- TaNb in Cmmm: PBEsol ΔE_f 0.00 eV/atom
- Hf2Ta3Nb3C8 in Cm: PBEsol (remark: doubtful: it includes the strain energy of another functional's geometry) ΔE_f -0.73 eV/atom
- full-Heusler Co2MnGa: PBE ΔE_f -0.20 eV/atom; vs lab value: formation enthalpy -120 kJ/mol (powder, 298 K, high-temperature direct synthesis calorimetry)
- Ti4C3N in R-3m: PBEsol ΔE_f -1.20 eV/atom
- Rb2AgSbI6 in P4/mmm: PET-MAD-S 1.6 (machine-learned potential) ΔE_f -1.02 eV/atom
- Ca3MgTe8 in R-3: PBE (remark: doubtful: it includes the strain energy of another functional's geometry) ΔE_f -0.90 eV/atom
- K2ReI3Cl3 in Fmm2: SevenNet-0 (machine-learned potential) ΔE_f -1.07 eV/atom
- TiPtSi2 in Pmn21: PBE ΔE_f -0.55 eV/atom
- W3TaMo2B2P2 in Pm: LDA (remark: doubtful: it includes the strain energy of another functional's geometry) ΔE_f -0.34 eV/atom
- ZrTiCl6 in P-31m: LDA (remark: doubtful: it includes the strain energy of another functional's geometry) ΔE_f -1.96 eV/atom
- CoNiPd2Si8 in Pmmm: SevenNet-0 (machine-learned potential) ΔE_f -0.35 eV/atom
- BaSrZrO4 in Cmcm: PBEsol ΔE_f -3.21 eV/atom
- Hf3Se5Te in Cm: PBEsol (remark: doubtful: it includes the strain energy of another functional's geometry) ΔE_f -1.28 eV/atom
- Cs2Zn2Cl3Br3 in P-6m2: PBE ΔE_f -1.43 eV/atom
- LaAlO3 in Imma: PBEsol ΔE_f -3.45 eV/atom; vs lab value: La2Al2O6 (R-3c): formation enthalpy -3588 kJ/mol (298 K)
- ZrNb3N4 in Pm-3m: PBEsol (remark: doubtful: it includes the strain energy of another functional's geometry) ΔE_f -1.39 eV/atom
- PdNiGe2 in Pmn21: PBE (remark: doubtful: it includes the strain energy of another functional's geometry) ΔE_f -0.33 eV/atom
- TiNbN2 in I41/amd: r2SCAN ΔE_f -1.57 eV/atom
- MoWSi4 in Cmmm: PET-OMAD-S (machine-learned potential) ΔE_f -0.53 eV/atom
- MgLiBi in F-43m: r2SCAN ΔE_f -0.32 eV/atom
- NaLiTa2O6 in R3: revPBE (remark: doubtful: it includes the strain energy of another functional's geometry) ΔE_f -2.70 eV/atom
- YAlN2 in P3m1: PBEsol ΔE_f -1.34 eV/atom
- tungsten(IV) sulfide in P63/mmc: MACE-MPA-0 (machine-learned potential) (remark: doubtful: it includes the strain energy of another functional's geometry) ΔE_f -0.80 eV/atom; vs lab value: formation enthalpy -259.4 kJ/mol, or -0.8962 eV/atom (thermochemical tables)
- In2GaAs3 in Imm2: PET-OMat-S (machine-learned potential) ΔE_f -0.26 eV/atom